DFT results

Within DFT (PBEsol), CuAu-ordered Ga2AsP in P-4m2 (-4.5% biaxial strain in the (001) plane, other dimensions held) is found to have a mean electron mass of 0.30 m_e.
kyanite (Al$_{2}$SiO$_{5}$) was studied in r2SCAN meta-GGA, where its lattice constant a equals 5.568 Å, its lattice constant b equals 7.123 Å, its lattice constant c equals 7.850 Å, its density equals 3.671 g/cm³, its mean distance to the nearest neighbour equals 1.717 Å and its shortest distance from Al to another atom equals 1.819 Å. Measurements on Al2SiO5 (P-1) find a = 7.126, b = 7.852, c = 5.572 Å (single crystal, single-crystal X-ray diffraction, on the paper's own axes) and a density of 3.675 g/cm³ (kyanite, 298 K, X-ray diffraction).
In$_{2}$ScTiO$_{6}$ in #87 was studied in MACE-MPA-0 (machine-learned potential), where its energy of formation equals -2.35 eV/atom.
Within DFT (PBEsol), Sb$_{3}$N$_{5}$ in #63 (+1.2% uniaxial strain along [001]) (remark: doubtful: the gap is so narrow that the bands may be inverted) is found to have a mean electron mass of 0.09 m_e.
Within r2SCAN meta-GGA, B1 AlN is found to have an energy of formation of -1.53 eV/atom. In the lab, AlN (P63mc) shows a formation enthalpy of -318 kJ/mol, or -1.65 eV/atom (298 K, Kubaschewski thermochemical tables).
MgTiO$_{3}$ in #148 (on the lattice of MnTiO3) was studied in DFT (PBE), where its mean distance to the nearest neighbour equals 1.929 Å and its mean distance from the Mg site to its 6 nearest neighbours equals 2.161 Å.
Within DFT (PBE), LaAgHf2O6 in P4/mmm (at 8 GPa) is found to have a lattice constant a of 4.005 Å, a lattice constant c of 8.231 Å, a density of 8.800 g/cm³, a mean distance to the nearest neighbour of 2.177 Å and a mean distance from the Hf site to its 6 nearest neighbours of 2.038 Å.
Within MACE-MPA-0 (machine-learned potential), Mg$_{3}$Zn$_{4}$O$_{7}$ in #160 (R3m order with 29% unlike pairs) (remark: without LO-TO splitting) is found to have a top optical phonon of 573 cm-1.
Within DFT (PBE), YGa$_{4}$AlN$_{6}$ in #8 is found to have a transverse speed of sound in a polycrystal of 3.828 km/s and an elastic Debye temperature of 547.9 K.
cubic K$_{2}$SnCl$_{6}$ in #225 was studied in PET-OMat-S (machine-learned potential), where its volume equals 30.0 Å³/atom. As measured, it has a volume of 27.64 Å³/atom (diffraction).
MnZrO3 in R-3 (-0.8% uniaxial strain along [1-100]) was studied in DFT (PBEsol) (remark: doubtful), where its mean electron mass equals 2.27 m_e.
Zr$_{2}$InC MAX phase (+2% biaxial strain in the (0001) plane, other dimensions held) was studied in DFT-LDA, where its energy relative to the unstrained cell equals 13.13 meV/atom and its mean in-plane stress, positive in tension equals 6.459 GPa.
MgZrAs2 in R-3m was studied in DFT (PBEsol), where its density of states within about 0.2 eV of the Fermi level equals 0.211 states/eV per atom and its mean Fermi velocity equals 6.264 10⁵ m/s.
Within mBJ, Li2TaNbO6 in Fm-3m (remark: doubtful) is found to have a hole mass (harmonic mean over directions) of 1.841 m_e.
Within SCAN, a nanosheet of ordered GeS$_{0.5}$Se$_{0.5}$ is found to have an electron affinity of 3.23 eV.
Sr$_{2}$PbTi$_{3}$O$_{9}$ in #123 (+1% biaxial strain in the (001) plane) was studied in r2SCAN meta-GGA (remark: doubtful: the result may have an error that comes from the set-up or the analysis), where its mean electron mass equals 0.66 m_e.
Hf$_{5}$AlSiC$_{3}$ in #160 was studied in vdW-DF-C09, where its energy of formation equals -0.90 eV/atom.
Within SevenNet-l3i5 (machine-learned potential), CoPtPdNi in #65 (+1% uniaxial strain along [001]) is found to have an energy relative to the unstrained cell of 0.701 meV/atom and a uniaxial stress, positive in tension of 1.623 GPa.
Pt in #225 (-0.8% biaxial strain in the (001) plane) was studied in DFT (PBE), where its density of states within about 0.2 eV of the Fermi level equals 1.749 states/eV per atom, its mean Fermi velocity equals 4.373 10⁵ m/s, its energy relative to the unstrained cell equals 1.584 meV/atom and its mean in-plane stress, positive in tension equals -2.200 GPa.
cubic perovskite CsCdCl$_{3}$ was studied in PW91, where its Poisson's ratio (Hill average) equals 0.297, its longitudinal speed of sound in a polycrystal equals 3.571 km/s, its transverse speed of sound in a polycrystal equals 1.917 km/s and its elastic Debye temperature equals 204.8 K.
Ba3ZrTi2O9 in Cmm2 was studied in DFT (PBE), where its mean electron mass equals 0.65 m_e.
A nanosheet of PtS$_{2}$ was studied in HSE06@PBE, where its ionization energy equals 6.97 eV.
Within DFT (PBE), LaFe$_{3}$Si$_{2}$ in #191 is found to have a volume of 15.0 Å³/atom.
Within AM05, ScZnAlO$_{4}$ in #160 (-3% biaxial strain in the (0001) plane) (remark: doubtful) is found to have a hole mass (harmonic mean over directions) of 1.821 m_e.